Computed values

According to TASK, Al3BN2P2 in P-4m2 has a computed min. direct gap of 1.154 eV.

According to r²SCAN+rVV10, LiScSn2O6 in R3, No. 146 (+2.4% uniaxial strain along [0001], other dimensions held) has a computed min. direct gap of 3.284 eV.

At the TASK level, MgHgO2 in R-3m, No. 166 shows a computed min. direct gap of 3.330 eV.

According to HSE06, MgY2O4 in Cmcm, No. 63 has a computed min. direct gap of 5.013 eV.

At the r²SCAN0 level, CuAlTe2 in I-42d (-3% biaxial strain in the (100) plane) shows a computed min. direct gap of 2.944 eV, a strain energy of 12.90 meV/atom and an average in-plane stress (tensile positive) of -2.547 GPa. As measured, unstrained CuAlTe2 (chalcopyrite, I-42d) has a band gap of 2.06 eV (300 K).

According to WC, fluorite-type barium bromide has a computed min. direct gap of 4.736 eV.

At the AM05 level, Li3Cl2At in Imm2, No. 44 shows a computed min. direct gap of 3.316 eV.

At the PBEsol level, Ca3PBr3 in Pm-3m, No. 221 (-1.5% uniaxial strain along [001], other dimensions held) shows a computed min. direct gap of 1.450 eV.

According to optB88-vdW, K2PtF4Cl2 in I4/mmm, No. 139 has a computed min. direct gap of 1.676 eV.

According to LDA+U, 2H delafossite copper gallium oxide has a computed min. direct gap of 2.435 eV. Experiment gives CuGaO2 (Pna21) a band gap of 1.47 eV (powder, diffuse reflectance absorption edge).

At the GW (G0W0 from r²SCAN) level, Cs4Sn3PbSb4 in P3m1 shows a computed min. direct gap of 0.519 eV.

According to HSE06, yttrium fluoroselenide in P4/nmm, No. 129 has a computed min. direct gap of 1.867 eV.

At the HSE06 level, La2SeO5 in Aem2, No. 39 (at 4 GPa) shows a computed min. direct gap of 4.649 eV.

At the HSE06+D3 level, Hf2TiS6 in P-3m1, No. 164 (-2% biaxial strain in the (0001) plane) shows a computed min. direct gap of 1.309 eV, a strain energy of 10.27 meV/atom and an average in-plane stress (tensile positive) of -3.720 GPa.

According to HSE06, Ca5Au2O8 in I4/mmm, No. 139 has a computed min. direct gap of 2.931 eV.

According to r2SCAN, Si2CN4 in Aea2, No. 41 (-1.2% uniaxial strain along [100]) has a computed min. direct gap of 4.950 eV.